compound & space group & case & method & remark & result & expt. \\
\hline
MgBi4O8 & P-1 & F substituting for O (next to 3 Bi), 6.25% F & r2SCAN & - & lattice constant a 6.291 Å; lattice constant b 6.302 Å; lattice constant c 6.454 Å; mean distance from the doped site to its 3 nearest neighbours 2.447 Å; change in volume per atom 0.666 % & - \\
LiHTe & Pmc21 & - & PBEsol & - & lattice constant a 6.781 Å; lattice constant b 4.445 Å; lattice constant c 8.886 Å; density 3.362 g/cm³; mean distance to the nearest neighbour 2.055 Å; shortest distance between two atoms 1.684 Å & - \\
Mn2Co4AlGe & R-3m, no. 166 & Mn-site Mg, 1/8 substitution & r2SCAN & - & lattice constant a 4.020 Å; lattice constant c 19.69 Å; mean distance from the doped site to its 8 nearest neighbours 2.512 Å; change in volume per atom 0.674 % & - \\
Ca2Ga2O5 & Ima2, no. 46 & Ga-site Zr (4-fold site), 1/8 substitution & r2SCAN & - & lattice constant a 14.95 Å; lattice constant b 5.569 Å; lattice constant c 5.393 Å; mean distance from the doped site to its 4 nearest neighbours 1.973 Å; change in volume per atom 3.284 % & - \\
cementite-type Cr3C & - & - & r2SCAN & - & lattice constant a 5.185 Å; lattice constant b 6.582 Å; lattice constant c 4.480 Å; density 7.299 g/cm³; mean distance to the nearest neighbour 2.026 Å; shortest distance between two atoms 2.016 Å & a = 5.12, b = 6.8, c = 4.58 Å (on the paper's own axes) \\
CsNO2 (cesium nitrite) & P3_121, no. 152 & - & r2SCAN & - & lattice constant a 5.930 Å; lattice constant c 7.909 Å & a = 5.867, c = 7.83 Å (neutron powder diffraction) \\
ScZn3InO6 & R3m, no. 160 & In-site Cd, 1/4 substitution & r2SCAN & - & lattice constant a 3.360 Å; lattice constant c 41.97 Å; mean distance from the doped site to its 6 nearest neighbours 2.277 Å; change in volume per atom 0.374 % & - \\
NbZn2Ga & P4/mmm, no. 123 & Ga-site Al, 1/8 substitution & r2SCAN & - & lattice constant a 3.875 Å; lattice constant c 3.992 Å; mean distance from the doped site to its 12 nearest neighbours 2.761 Å; change in volume per atom 0.062 % & - \\
Nb4Mn5Al & P4/mmm, no. 123 & - & PBEsol & - & lattice constant a 3.025 Å; lattice constant c 14.83 Å & - \\
In2PAs & Pmm2, no. 25 & - & r2SCAN & - & lattice constant a 4.248 Å; lattice constant b 17.00 Å; lattice constant c 5.999 Å & - \\
SrPd2InSn & - & (100)-cut slab, ca. 9 Å thick, in the ordered crystal's own setting & PBEsol & - & lattice constant a 4.606 Å; lattice constant b 10.74 Å; mean distance to the nearest neighbour 2.739 Å; height between the outermost atoms 7.754 Å & - \\
PbFe2HfO6 & Amm2, no. 38 & - & PBEsol & not the ground state & lattice constant a 6.828 Å; lattice constant b 5.850 Å; lattice constant c 8.888 Å & - \\
IrB3 & P-6m2, no. 187 & - & r2SCAN & - & lattice constant a 2.916 Å; lattice constant c 4.615 Å & - \\
Mo2VReS8 & Cm, no. 8 & - & r2SCAN+D3(BJ) & - & lattice constant a 24.38 Å; lattice constant b 3.184 Å; lattice constant c 5.490 Å & - \\
Mg2ScTaO6 & R3 & Zr substituting for Sc, 1 in 4 & r2SCAN & - & lattice constant a 5.214 Å; lattice constant c 14.08 Å; mean distance from the doped site to its 6 nearest neighbours 2.119 Å; change in volume per atom 0.732 % & - \\
MgZn5S5Se & P3m1, no. 156 & - & r2SCAN & - & lattice constant a 3.874 Å; lattice constant c 19.00 Å & - \\